compound	symmetry	case	experiment	functional	result
ordered Cd0.5Zn0.5O	#141	5 GPa	-	r2SCAN	cell parameter a 4.528 Å; length of lattice vector c 8.774 Å; crystallographic density Dx 7.745 g/cm3; average distance from each atom to its closest neighbor 2.082 Å; smallest first-neighbour distance of oxygen 2.019 Å; distance from oxygen to the furthest atom in its first coordination sphere 2.368 Å
Ca6HfS8	#225	under uniaxial strain of +1.5% in the [111] direction	-	HSE06	cell parameter a 11.34 Å; crystallographic density Dx 3.077 g/cm3; average distance from each atom to its closest neighbor 2.712 Å; smallest first-neighbour distance of sulfur 2.572 Å; distance from sulfur to the furthest atom in its first coordination sphere 2.855 Å; average strain perpendicular to the loading direction -0.374 %
MnPd5Si	#123	(001) biaxial strain, ε = +2.4%	-	PBEsol	cell parameter a 3.985 Å; length of lattice vector c 6.575 Å; crystallographic density Dx 9.782 g/cm3; average distance from each atom to its closest neighbor 2.523 Å; smallest first-neighbour distance of silicon 2.434 Å; distance from silicon to the furthest atom in its first coordination sphere 2.434 Å
Y3CoGaS7	#173	treated as non-magnetic	Y3CoGaS7 (P63): a = 9.547 Å (powder XRD)	r2SCAN	cell parameter a 9.542 Å; length of lattice vector c 6.110 Å; crystallographic density Dx 4.273 g/cm3; average distance from each atom to its closest neighbor 2.410 Å
AgCu7	P-6m2	-	-	r2SCAN	cell parameter a 4.119 Å; length of lattice vector c 7.349 Å; crystallographic density Dx 8.500 g/cm3; average distance from each atom to its closest neighbor 2.371 Å; smallest first-neighbour distance of silver 2.378 Å; distance from silver to the furthest atom in its first coordination sphere 2.694 Å
Au2Pb5	#166	0.5 GPa	-	r2SCAN	cell parameter a 4.746 Å; length of lattice vector c 31.16 Å; crystallographic density Dx 11.72 g/cm3; average distance from each atom to its closest neighbor 2.980 Å; smallest first-neighbour distance of lead 2.923 Å; distance from lead to the furthest atom in its first coordination sphere 3.580 Å
C9H3Cl2NO2S	#15	3 GPa	C9H3Cl2NO2S (C2/c): a = 18.03 Å (single crystal, 120 K, single-crystal X-ray diffraction, on the paper's own axes)	HSE06+D3	cell parameter a 17.25 Å; lattice constant b 5.589 Å; length of lattice vector c 18.26 Å; crystallographic density Dx 2.104 g/cm3; average distance from each atom to its closest neighbor 1.314 Å; smallest first-neighbour distance of carbon 1.072 Å
Ge2SiC	R-3m	at 0.5 GPa	-	r²SCAN+rVV10	cell parameter a 3.722 Å; length of lattice vector c 35.48 Å; crystallographic density Dx 4.339 g/cm3; average distance from each atom to its closest neighbor 2.135 Å; smallest first-neighbour distance of germanium 1.937 Å; distance from germanium to the furthest atom in its first coordination sphere 2.369 Å
Ni3AlSi2	#123	2.5 GPa	-	r2SCAN	cell parameter a 2.803 Å; length of lattice vector c 8.397 Å; crystallographic density Dx 6.525 g/cm3; average distance from each atom to its closest neighbor 2.391 Å
TiNb3Ga4	#25	(001) biaxial strain, ε = +3%	-	r2SCAN	cell parameter a 3.634 Å; lattice constant b 3.859 Å; length of lattice vector c 9.739 Å; crystallographic density Dx 7.362 g/cm3; average distance from each atom to its closest neighbor 2.567 Å; smallest first-neighbour distance of niobium 2.632 Å
half-Heusler NbIrGe	F-43m	-	-	HSE06	cell parameter a 5.963 Å; crystallographic density Dx 11.21 g/cm3; average distance from each atom to its closest neighbor 2.582 Å
Nb5W4	#139	(001) biaxial strain, ε = -1%	-	r2SCAN	cell parameter a 9.633 Å; length of lattice vector c 3.257 Å; crystallographic density Dx 13.19 g/cm3; average distance from each atom to its closest neighbor 2.766 Å; smallest first-neighbour distance of niobium 2.769 Å; distance from niobium to the furthest atom in its first coordination sphere 3.300 Å
ZrIr2Si	Cmcm	-1.5% biaxial strain in the (010) plane	-	r2SCAN	cell parameter a 3.671 Å; lattice constant b 9.791 Å; length of lattice vector c 6.810 Å; crystallographic density Dx 13.67 g/cm3; average distance from each atom to its closest neighbor 2.506 Å; smallest first-neighbour distance of zirconium 2.760 Å
C5H10N2NiO8	#2	-	a = 6.109, b = 7.691, c = 10.741 Å (single crystal, 200 K, single-crystal X-ray diffraction, on the paper's own axes)	r²SCAN+rVV10	cell parameter a 6.035 Å; lattice constant b 7.563 Å; length of lattice vector c 10.68 Å; crystallographic density Dx 2.006 g/cm3; average distance from each atom to its closest neighbor 1.137 Å; smallest first-neighbour distance of nickel 2.009 Å
Mo2C	P-31m	-	Mo2C (cph (L'_3), P63/mmc): density 9.18 g/cm³ (293 K)	r2SCAN	cell parameter a 5.223 Å; length of lattice vector c 4.755 Å; crystallographic density Dx 9.043 g/cm3; average distance from each atom to its closest neighbor 2.105 Å
molybdenum diphosphide	#36	-	a = 3.13, b = 11.12 Å (single crystal, single-crystal X-ray diffraction, on the paper's own axes)	r2SCAN	cell parameter a 3.162 Å; lattice constant b 11.20 Å; length of lattice vector c 5.000 Å; crystallographic density Dx 5.923 g/cm3; average distance from each atom to its closest neighbor 2.267 Å; minimum nearest-neighbour distance for Mo 2.482 Å